Computed values

Q: What does the RPA on formation and cohesion (on r2SCAN's orbitals) give for quaternary Heusler MnFeCoGa (space group F-43m)?
A: The RPA cohesive energy is 3.49 eV/atom.

Task: estimate the the RPA on formation and cohesion (on r2SCAN's orbitals) result for Ti3Fe (space group Fm-3m).
Answer: RPA cohesive energy 4.41 eV/atom

Task: estimate the the RPA on formation and cohesion (on r2SCAN's orbitals) result for HfZr3N (space group Pmn21).
Answer: RPA cohesive energy 6.55 eV/atom

Task: estimate the the RPA on formation and cohesion (on r2SCAN's orbitals) result for cubic TaRuBe4 (space group F-43m).
Answer: RPA cohesive energy 4.99 eV/atom and random-phase-approximation (RPA) formation energy -0.423 eV/atom

Q: What does the RPA on formation and cohesion (on r2SCAN's orbitals) give for ε-TiH2 (space group I4/mmm)?
A: The RPA cohesive energy is 3.53 eV/atom.
Measurements on TiH2 (phase not stated) find a cohesive energy of 3.59 eV per atom.

Q: What does the RPA on formation and cohesion (on r2SCAN's orbitals) give for monoclinic LiSnF5 (space group C2/c)?
A: The RPA cohesive energy is 3.97 eV/atom.

Q: What does the RPA on formation and cohesion (on r2SCAN's orbitals) give for orthorhombic ScTi3N4 (space group Cmmm)?
A: The RPA cohesive energy is 6.44 eV/atom.

Task: estimate the the RPA on formation and cohesion (on r2SCAN's orbitals) result for Zr2Se3S3 (space group Pm).
Answer: RPA cohesive energy 4.72 eV/atom

Q: What does the RPA on formation and cohesion (on r2SCAN's orbitals) give for Ti3Zn (space group Pm-3m)?
A: The RPA cohesive energy is 3.77 eV/atom.

Q: What does the RPA on formation and cohesion (on r2SCAN's orbitals) give for rhombohedral ordered Hf0.5Ti0.5C (space group R-3m)?
A: The RPA cohesive energy is 7.24 eV/atom.

Q: What does the RPA on formation and cohesion (on r2SCAN's orbitals) give for orthorhombic NiGe?
A: The RPA cohesive energy is 4.30 eV/atom and the random-phase-approximation (RPA) formation energy is -0.243 eV/atom.

Task: estimate the the RPA on formation and cohesion (on r2SCAN's orbitals) result for Ba2Se3 (space group C2/m).
Answer: RPA cohesive energy 3.99 eV/atom and random-phase-approximation (RPA) formation energy -1.85 eV/atom

Q: What does the RPA on formation and cohesion (on r2SCAN's orbitals) give for tetragonal NaPt4Si3 (space group P4/mmm)?
A: The RPA cohesive energy is 5.20 eV/atom and the random-phase-approximation (RPA) formation energy is -0.605 eV/atom.

Task: estimate the the RPA on formation and cohesion (on r2SCAN's orbitals) result for hexagonal Ti3Si (space group P6_3/mmc).
Answer: RPA cohesive energy 4.99 eV/atom

Task: estimate the the RPA on formation and cohesion (on r2SCAN's orbitals) result for tetragonal CaGa2SnN4 (space group I-42m).
Answer: RPA cohesive energy 4.10 eV/atom

Q: What does the RPA on formation and cohesion (on r2SCAN's orbitals) give for trigonal Na6OTe2 (space group P-3m1)?
A: The RPA cohesive energy is 2.67 eV/atom and the random-phase-approximation (RPA) formation energy is -1.23 eV/atom.

Q: What does the RPA on formation and cohesion (on r2SCAN's orbitals) give for α-quartz SiO2?
A: The RPA cohesive energy is 6.18 eV/atom and the random-phase-approximation (RPA) formation energy is -3.06 eV/atom.
Experimentally, it has a cohesive energy of 6.41 eV per atom (α-quartz) and a formation enthalpy of -910.6 kJ/mol (298.15 K, CODATA key value).

Q: What does the RPA on formation and cohesion (on r2SCAN's orbitals) give for NaIrF6 (space group R-3)?
A: The RPA cohesive energy is 3.42 eV/atom and the random-phase-approximation (RPA) formation energy is -1.85 eV/atom.

Q: What does the RPA on formation and cohesion (on r2SCAN's orbitals) give for hexagonal TiO (space group P-62m)?
A: The RPA cohesive energy is 6.24 eV/atom.
When TiO (cubic, Fm-3m) is measured, the cohesive energy is 6.42 eV per atom (atomization enthalpy at 298 K, thermochemical cycle).

Task: estimate the the RPA on formation and cohesion (on r2SCAN's orbitals) result for trigonal ordered Zr0.5Ti0.5Cr2 (space group P-3m1).
Answer: RPA cohesive energy 4.23 eV/atom

Task: estimate the the RPA on formation and cohesion (on r2SCAN's orbitals) result for monoclinic CaSbO2Cl (space group P2_1/m).
Answer: RPA cohesive energy 4.36 eV/atom and random-phase-approximation (RPA) formation energy -2.29 eV/atom

Task: estimate the the RPA on formation and cohesion (on r2SCAN's orbitals) result for hexagonal Ta3GaC2 (space group P6_3/mmc).
Answer: RPA cohesive energy 7.53 eV/atom and random-phase-approximation (RPA) formation energy -0.67 eV/atom

Q: What does the RPA on formation and cohesion (on r2SCAN's orbitals) give for tetragonal NaIn8 (space group I4/mmm)?
A: The RPA cohesive energy is 2.35 eV/atom.

Task: estimate the the RPA on formation and cohesion (on r2SCAN's orbitals) result for tetragonal Pd6Tl2B (space group P4/mmm).
Answer: RPA cohesive energy 3.77 eV/atom and random-phase-approximation (RPA) formation energy -0.28 eV/atom

Task: estimate the the RPA on formation and cohesion (on r2SCAN's orbitals) result for rhombohedral BaAl2O(BO3)2 (space group R32).
Answer: RPA cohesive energy 6.16 eV/atom and random-phase-approximation (RPA) formation energy -3.11 eV/atom

Task: estimate the the RPA on formation and cohesion (on r2SCAN's orbitals) result for cubic NaLi2Sb (space group Fm-3m).
Answer: RPA cohesive energy 2.36 eV/atom and random-phase-approximation (RPA) formation energy -0.71 eV/atom

Q: What does the RPA on formation and cohesion (on r2SCAN's orbitals) give for orthorhombic Mn2Co3Si (space group Cmmm)?
A: The RPA cohesive energy is 3.90 eV/atom.

Task: estimate the the RPA on formation and cohesion (on r2SCAN's orbitals) result for cubic LiH (space group Fm-3m).
Answer: RPA cohesive energy 2.36 eV/atom and random-phase-approximation (RPA) formation energy -0.48 eV/atom
When it is measured, the cohesive energy is 112.5 kcal/mol (298 K) and the formation enthalpy is -90.64 kJ/mol, or -0.4697 eV/atom (298 K, calorimetric).

Task: estimate the the RPA on formation and cohesion (on r2SCAN's orbitals) result for hexagonal TcRu3 (space group P6_3/mmc).
Answer: RPA cohesive energy 6.75 eV/atom and random-phase-approximation (RPA) formation energy -0.081 eV/atom

Task: estimate the the RPA on formation and cohesion (on r2SCAN's orbitals) result for Y3RuIn (space group Pm-3m).
Answer: RPA cohesive energy 4.49 eV/atom

Task: estimate the the RPA on formation and cohesion (on r2SCAN's orbitals) result for orthorhombic BaCaMgAs2 (space group Cmc2_1).
Answer: RPA cohesive energy 3.33 eV/atom and random-phase-approximation (RPA) formation energy -1.26 eV/atom

Task: estimate the the RPA on formation and cohesion (on r2SCAN's orbitals) result for barite-type CaSO4.
Answer: RPA cohesive energy 4.69 eV/atom and random-phase-approximation (RPA) formation energy -2.34 eV/atom
Experiment gives CaSO4 (Cmcm) a cohesive energy of 2887.8 kJ/mol (298.15 K, enthalpy of atomisation at 298 K) and a formation enthalpy of -1432.7 kJ/mol (298 K).